DFT results

* Fr4Na4Te3Se (space group I4mm): PET-MAD-S 1.6 (machine-learned potential) (remark: without LO-TO splitting) maximum zone-center phonon frequency (no LO-TO splitting) 186 cm^-1
* YPdP (space group P63/mmc), +3% biaxial strain in the (0001) plane: r²SCAN (remark: without LO-TO splitting) maximum zone-center phonon frequency (no LO-TO splitting) 264 cm^-1
* Cs2Hg3Zr2S8 (space group P-1): GGA-PBEsol (remark: without LO-TO splitting) maximum zone-center phonon frequency (no LO-TO splitting) 386 cm^-1
* CaLaNi (space group Cmcm): GGA-PBEsol (remark: without LO-TO splitting) maximum zone-center phonon frequency (no LO-TO splitting) 166 cm^-1
* Hg4S3Te (space group R3m), on the lattice of Cd4S3Te: PET-OMAD-S (machine-learned potential) (remark: without LO-TO splitting) maximum zone-center phonon frequency (no LO-TO splitting) 287 cm^-1
* CsCaH2F (space group P4/mmm): GGA-PBEsol (remark: without LO-TO splitting) maximum zone-center phonon frequency (no LO-TO splitting) 1034 cm^-1
* strontium tin sulfide SrSnS2 (space group P4/mmm), on the lattice of CaSnS2: r²SCAN (remark: without LO-TO splitting) maximum zone-center phonon frequency (no LO-TO splitting) 278 cm^-1
* HfMoSe2Te2 (space group P-3m1): rVV10 (remark: without LO-TO splitting) maximum zone-center phonon frequency (no LO-TO splitting) 239 cm^-1
* MoB3 (space group R-3m), +0.8% biaxial strain in the (0001) plane: HSE06 (remark: without LO-TO splitting) maximum zone-center phonon frequency (no LO-TO splitting) 953 cm^-1
* Al3BPAsSb2 (space group Amm2): PET-OMAD-S (machine-learned potential) (remark: without LO-TO splitting) maximum zone-center phonon frequency (no LO-TO splitting) 523 cm^-1
* zinc-blende ZnSe (space group F-43m), +2.25% uniaxial strain along [110], other dimensions held: r²SCAN (remark: without LO-TO splitting) maximum zone-center phonon frequency (no LO-TO splitting) 199 cm^-1 [experiment: unstrained ZnSe (zinc blende, F-43m): highest zone-centre phonon 205 cm⁻¹ (powder, 300 K, Raman scattering)]
* intermetallic Ca2MgGa3 (space group R-3m): HSE06 (remark: without LO-TO splitting) maximum zone-center phonon frequency (no LO-TO splitting) 302 cm^-1
* dimanganese boride (Mn2B) (space group I4/mcm), on the lattice of Co2B: r²SCAN (remark: without LO-TO splitting) maximum zone-center phonon frequency (no LO-TO splitting) 644 cm^-1
* magnesium manganese oxide Mg2Mn3O8 (space group P63mc): GGA-PBEsol (remark: doubtful: the cells may differ in a second way, such as a distortion that only some of them made, so their differences needn't come from the stated change; without LO-TO splitting) maximum zone-center phonon frequency (no LO-TO splitting) 715 cm^-1
* HgZn5Se6 (space group C222): r²SCAN (remark: without LO-TO splitting) maximum zone-center phonon frequency (no LO-TO splitting) 226 cm^-1
* NiSi2 (space group Fm-3m): MACE-MPA-0 (machine-learned potential) (remark: without LO-TO splitting) maximum zone-center phonon frequency (no LO-TO splitting) 269 cm^-1
* intermetallic MnGa (space group Pm-3m): GGA-PBEsol (remark: without LO-TO splitting) maximum zone-center phonon frequency (no LO-TO splitting) 263 cm^-1
* NaZnSeH (space group R-3m), -0.75% biaxial strain in the (11-20) plane: GGA-PBEsol (remark: without LO-TO splitting) maximum zone-center phonon frequency (no LO-TO splitting) 1648 cm^-1
* Zn2As3Br (space group C2/c): PET-MAD-S 1.6+D3(BJ) (machine-learned potential) (remark: without LO-TO splitting) maximum zone-center phonon frequency (no LO-TO splitting) 269 cm^-1
* TaGe2 (space group P6222), +1.5% shear strain between [0001] and [1-100]: HSE06 (remark: without LO-TO splitting) maximum zone-center phonon frequency (no LO-TO splitting) 256 cm^-1
* Co3Al (space group Fm-3m): r²SCAN (remark: without LO-TO splitting) maximum zone-center phonon frequency (no LO-TO splitting) 360 cm^-1
* magnesium cadmium sulfide Mg3CdS4 (space group P-43m), -0.75% uniaxial strain along [001]: r²SCAN (remark: without LO-TO splitting) maximum zone-center phonon frequency (no LO-TO splitting) 344 cm^-1
* Mg3HgS4 (space group Cmmm), +1.8% shear strain between [100] and [010]: HISS (remark: without LO-TO splitting) maximum zone-center phonon frequency (no LO-TO splitting) 328 cm^-1
* GaAlNP (space group P3m1), -0.75% uniaxial strain along [11-20]: r²SCAN (remark: without LO-TO splitting) maximum zone-center phonon frequency (no LO-TO splitting) 735 cm^-1
* NiGeO3 (space group R-3): GGA-PBEsol (remark: without LO-TO splitting) maximum zone-center phonon frequency (no LO-TO splitting) 648 cm^-1
* intermetallic GdYIr3Ga (space group R3m), at 4 GPa: GGA-PBEsol (remark: without LO-TO splitting) maximum zone-center phonon frequency (no LO-TO splitting) 292 cm^-1
* intermetallic HfIr2Cu (space group I4/mmm): PET-OMat-S (machine-learned potential) (remark: without LO-TO splitting) maximum zone-center phonon frequency (no LO-TO splitting) 178 cm^-1
* monteponite (cadmium oxide), -1.5% biaxial strain in the (110) plane: r²SCAN (remark: without LO-TO splitting) maximum zone-center phonon frequency (no LO-TO splitting) 305 cm^-1 [experiment: unstrained CdO (rocksalt, Fm-3m): highest zone-centre phonon 262 cm⁻¹ (infrared measurements)]
* magnesium cadmium sulfide MgCdS2 (space group I-42d): GGA-PBEsol (remark: without LO-TO splitting) maximum zone-center phonon frequency (no LO-TO splitting) 348 cm^-1
* potassium metaborate (KBO2) (space group I-42d): MACE-MPA-0 (machine-learned potential) (remark: without LO-TO splitting) maximum zone-center phonon frequency (no LO-TO splitting) 991 cm^-1
* titanium gallium boride TiGaB (space group P-6m2), +1% biaxial strain in the (0001) plane: MACE-MPA-0 (machine-learned potential) (remark: without LO-TO splitting) maximum zone-center phonon frequency (no LO-TO splitting) 604 cm^-1
* intermetallic Sc3Ir2In (space group P4/mmm): PET-OMAD-S (machine-learned potential) (remark: without LO-TO splitting) maximum zone-center phonon frequency (no LO-TO splitting) 296 cm^-1